DFT results

CoTi2S4 (C2/m) by vdW-DF3-opt1 -> near-Fermi-level density of states (DOS, window half-width ≈ 0.2 eV) 0.575 states/eV per atom
calcium orthogermanate (Fddd), B(Ge), substituted fraction x = 1/4 by DFT-HSE06 -> theoretical maximum gap around the Fermi energy 3.695 eV, theoretical E_gap (HOMO-LUMO) 1.031 eV, total spin moment ms of the cell 1 μB, maximum site-projected spin moment 0.220 μB
cotunnite lead chloride by DFT-HSE06 -> ΔEf -1.20 eV atom⁻¹ [observed: formation enthalpy = -359 kJ/mol (standard enthalpy quoted from a thermochemical table)]
Cu2Al2STe3 (C2), Cl(S), substituted fraction x = 1/4 by DFT-r2SCAN (remark: doubtful: the moment doesn't fit the electron count, so bands are partly filled on this k-mesh) -> total spin moment ms of the cell 0.778 μB, maximum site-projected spin moment 0.113 μB
Ti2MoFe (P4/mmm), (110) facet, 8.5 Å thick film by HISS -> work function Φ 4.47 eV
InGa5Te3Se3 (Cm) by r²SCAN+D3(BJ)+SOC -> hole eff. mass (directional harmonic avg.) 0.430 m_0
reidite (ZrSiO4) (I41/a), Au substituting for Zr, 25% Au by DFT-r2SCAN -> total spin moment ms of the cell 1 μB, maximum site-projected spin moment 0.408 μB
Y6Li2Cu10Sn3Ge9 (P1), close dopant pair by DFT-HSE06 (remark: doubtful: it includes the strain energy of another functional's geometry) -> pair association energy (negative favors association) -0.054 eV
ordered Hg0.5Zn0.5Te (P1), V(Te) (q = 0) (site 6 of 6), 24-atom supercell, elemental reference states by PBEsol+D3(BJ) (remark: doubtful: it includes the strain energy of another functional's geometry) -> energy of formation 2.55 eV
TiTa5W6 (Immm), (001) facet, 20.3 Å thick film by HISS -> near-Fermi-level density of states (DOS, window half-width ≈ 0.2 eV) 0.789 states/eV per atom
half-Heusler MgNiSb by LDA+SOC -> near-Fermi-level density of states (DOS, window half-width ≈ 0.4 eV) 0.478 states/eV per atom
Fe4CoAl2 (R-3m) by DFT-r2SCAN -> near-Fermi-level density of states (DOS, window half-width ≈ 0.2 eV) 0.633 states/eV per atom, DOS spin polarization near EF -37.16 %, maximum site-projected spin moment 2.560 μB